DFT results

Task: estimate the PBE0 result for wulfenite (MoO<sub>4</sub>Pb).
Answer: volume per atom 15.1 Å³/atom
When it is measured, the volume is 14.90 Å³/atom (diffraction).

Q: What does HSE06+D3 give for BaEr2CuO5 (Pnma) (remark: 4f levels left out)?
A: The calculated E<sub>g</sub> (direct) is 3.80 eV.

Q: What does r2SCAN+rVV10 give for defect chalcopyrite ZnGa2Se4 (I-4)?
A: The calculated E<sub>g</sub> is 2.06 eV.
In experiments on it, the band gap is 2.2 eV (defect chalcopyrite, 298 K, approximate).

Q: What does HISS give for Ga4SnSe7 (Pc) (on the r2SCAN+rVV10 structure)?
A: The calculated E<sub>g</sub> (direct) is 3.09 eV.
Experiment gives it a band gap of 2.55 eV (monoclinic, single crystal).

Task: estimate the r2SCAN+D3 result for alpha-O<sub>2</sub>Te (P4<sub>1</sub>2<sub>1</sub>2, #92).
Answer: optical dielectric constant 5.13
In the lab, O2Te (P41212) shows an electronic permittivity of 5.38 (alpha, tetragonal paratellurite, single crystal, along c, 300 K, FT-IR reflectance).

Q: What does SCAN give for NaCl-type LaTe?
A: The volume per atom is 34.0 Å³/atom.
In the lab, it shows a volume of 33.32 Å³/atom (diffraction).

Task: estimate the SCAN result for rhombohedral Sb (R-3m).
Answer: lattice constant a 4.341 Å and cell parameter along the c axis 10.896 Å
Experimentally, it has a = 4.31, c = 11.25 Å (rhombohedral).

Q: What does r²SCAN give for NdGaO3 (Pnma) (remark: the highest polar mode's)?
A: The ν<sub>TO</sub>(Γ) is 602 cm^-1.

Q: What does RPBE give for Cu<sub>6</sub>Sn<sub>5</sub> (C2/c, #15)?
A: The lattice constant a is 11.247 Å, the unit-cell parameter b is 7.474 Å, the cell parameter along the c axis is 10.062 Å and the lattice angle β is 98.73 degrees.
Experiment gives it a = 11.022, b = 7.282, c = 9.827 Å (on the paper's own axes).

Task: estimate the PBE0 result for A15 AuTi<sub>3</sub>.
Answer: spin moment per Ti atom 0.63 μ_B

Task: estimate the r2SCAN+rVV10 result for CaMn<sub>2</sub>O<sub>4</sub> (Pbcm, #57) (remark: in its own antiferromagnetic order).
Answer: magnetic moment 0.00 Bohr magnetons per atom

Task: estimate the r²SCAN result for rock-salt FNa (Fm-3m, #225).
Answer: optical dielectric constant 1.81
In experiments on it, the electronic permittivity is 1.74 (rocksalt, long-wavelength electronic).

Q: What does optB88-vdW give for Al<sub>3</sub>CeNi<sub>2</sub> (P6/mmm, #191)?
A: The heat of formation is -0.62 eV/atom.

Q: What does r2SCAN0 give for BBi<sub>3</sub>O<sub>9</sub>Te (P6<sub>3</sub>, #173)?
A: The calculated E<sub>g</sub> (direct) is 5.24 eV.

Q: What does LAK give for cubic EuO<sub>3</sub>Ti (remark: in its own antiferromagnetic order)?
A: The magnetic moment is 0.00 Bohr magnetons per atom.
In the lab, EuO3Ti (perovskite, slightly tetragonal at low temperature, I4/mcm) shows a saturation moment per atom of 1.346 μB (powder, SQUID magnetometry).

Task: estimate the PBE0 result for Pt (Fm-3m, #225).
Answer: lattice constant a 3.936 Å
Measurements on it find a = 3.923 Å (cubic, 300 K).

Task: estimate the vdW-DF2 result for NaAl11O17 (P63/mmc).
Answer: lattice constant a 5.706 Å and cell parameter along the c axis 22.977 Å
In the lab, NaAl11O17 (P63/mmc) shows a = 5.593, c = 22.61 Å (β-Al2O3, typical cell, varies with Na2O content).

Q: What does r2SCAN+U give for layered lithium cobalt dioxide (R-3m, No. 166)?
A: The highest Γ-point phonon frequency including LO-TO splitting is 713 cm^-1.

Task: estimate the r2SCAN0 result for Sr2Nb2O7 (Cmc21).
Answer: calculated E<sub>g</sub> 5.34 eV
Measurements on it find a band gap of 3.9 eV (layered perovskite).

Task: estimate the HSE06 with spin-orbit coupling result for CdSe<sub>4</sub>SnTl<sub>2</sub> (I-42m, #121) (geometry from r2SCAN plus rVV10 nonlocal correlation).
Answer: calculated E<sub>g</sub> (direct) 0.89 eV
As measured, CdSe4SnTl2 (I-42m) has a band gap of 1.32 eV (300 K, optical absorption).

Task: estimate the PET-MAD (a learned potential that was trained on r2SCAN), at its own relaxed structure and not DFT's result for rock-salt ClNa (Fm-3m, #225).
Answer: heat of formation -2.10 eV/atom
In the lab, it shows a formation enthalpy of -411 kJ/mol (298 K, bomb calorimetry).

Q: What does HSE give for orthorhombic CuGeO<sub>3</sub> (Pmma, #51)?
A: The volume per atom is 13.2 Å³/atom.
In the lab, it shows a volume of 11.98 Å³/atom (diffraction).

Q: What does LDA give for CdCl2-type Cl<sub>2</sub>Ni?
A: The volume per atom is 17.8 Å³/atom.
Experiment gives it a volume of 20.31 Å³/atom (diffraction).

Q: What does revPBE+D3 give for paramelaconite (Cu<sub>4</sub>O<sub>3</sub>)?
A: The heat of formation is -0.28 eV/atom.

Q: What does r2SCAN+D3 give for Si<sub>2</sub>Y (P6/mmm, #191)?
A: The heat of formation is -0.59 eV/atom.

Q: What does GGA-PBEsol give for InSb2Se4Br (C2/m)?
A: The heat of formation is -0.41 eV/atom.

Task: estimate the r2SCANh result for BaN<sub>6</sub> (P2<sub>1</sub>/m, #11) (remark: of the electrons alone, at long wavelengths).
Answer: index of refraction (n) 1.69 and n<sub>max</sub> − n<sub>min</sub> 0.304

Q: What does PBE+D3 give for brannerite-type MgV2O6 (C2/m)?
A: The heat of formation is -2.44 eV/atom.
When it is measured, the formation enthalpy is -2200.5 kJ/mol (298 K).

Q: What does vdW-DF2 give for orthorhombic FeLuO<sub>3</sub>?
A: The heat of formation is -2.68 eV/atom.

Q: What does r2SCAN+rVV10 give for Si2ON2 (Cmc21)?
A: The incompressibility is 126 GPa.

Task: estimate the r2SCAN, corrected for spin-orbit coupling result for S<sub>4</sub>Tl<sub>3</sub>V (I-43m, #217).
Answer: heat of formation -0.68 eV/atom

Task: estimate the OFR2 result for alpha-Bi<sub>2</sub>Mg<sub>3</sub> (P-3m1, #164).
Answer: volume per atom 27.1 Å³/atom